At the r²SCAN level, barium strontium lead silicide (BaSr$_3$Pb$_3$Si) (#44) shows a volume of 35.6 Å³ per atom. According to r²SCAN, CsTiOF3 (P31m) has a volume of 17.3 Å³ per atom. According to r²SCAN+rVV10, strontium palladium arsenide (SrPdAs$_2$) (#47) has a volume of 24.0 Å³ per atom. At the r²SCAN level, half-Heusler ZrFeTe shows a volume of 18.5 Å³ per atom. At the r²SCAN level, WOBr$_3$ (#12) (spin-restricted) shows a volume of 27.1 Å³ per atom. At the PBEsol level, intermetallic HfZr$_2$ (#191) shows a volume of 21.8 Å³ per atom. According to PBEsol, intermetallic La$_5$AcIn$_2$ (#139) has a volume of 31.5 Å³ per atom. According to r²SCAN, rhodium oxide (RhO$_2$) (#136) has a volume of 10.4 Å³ per atom. At the r²SCAN level, intermetallic TaNiPt (#107) shows a volume of 14.6 Å³ per atom. According to r²SCAN+rVV10, intermetallic MgZrNi$_2$Bi$_2$ (#31) has a volume of 19.8 Å³ per atom. At the r²SCAN+rVV10 level, sodium lithium barium arsenide (NaLi$_3$Ba$_2$As$_3$) (#189) shows a volume of 25.6 Å³ per atom. According to r²SCAN, Nd2V2O4(SeO3)4·H2O (C2/c) has a volume of 13.3 Å³ per atom. Experiment gives it a volume of 13.22 Å³/atom (293 K, diffraction). At the r²SCAN level, TiBeB (P-6m2) (no spin) shows a volume of 9.7 Å³ per atom. At the r²SCAN level, intermetallic LiMg$_2$In$_2$ (#71) shows a volume of 21.6 Å³ per atom. At the r²SCAN level, VSrO$_3$F (#62) shows a volume of 13.5 Å³ per atom. According to rev-vdW-DF2, CuBiOI$_2$ (#129) has a volume of 25.4 Å³ per atom. At the r²SCAN level, ZnWO4 (C2/m) (no spin) shows a volume of 12.8 Å³ per atom. Experimentally, ZnWO4 (P2/c) has a volume of 11.03 Å³/atom (diffraction). At the r²SCAN level, calcium gallium aluminum sulfide (CaGaAlS$_4$) (#82) shows a volume of 23.1 Å³ per atom. According to r²SCAN+rVV10, Bi$_2$O$_2$BrCl$_3$ (#8) has a volume of 21.6 Å³ per atom. At the r²SCAN+rVV10 level, indium molybdenum telluride (InMo$_3$Te$_3$) (#176) shows a volume of 25.3 Å³ per atom. According to r²SCAN, barium lead oxide (BaPbO$_2$) (#43) has a volume of 20.0 Å³ per atom. According to r²SCAN+rVV10, RbGeS2 (C2/m) has a volume of 29.5 Å³ per atom. At the PBEsol level, (H3O)LiSO4 (R3) shows a volume of 12.1 Å³ per atom. At the r²SCAN+rVV10 level, InSbTe$_3$ (#160) shows a volume of 32.1 Å³ per atom.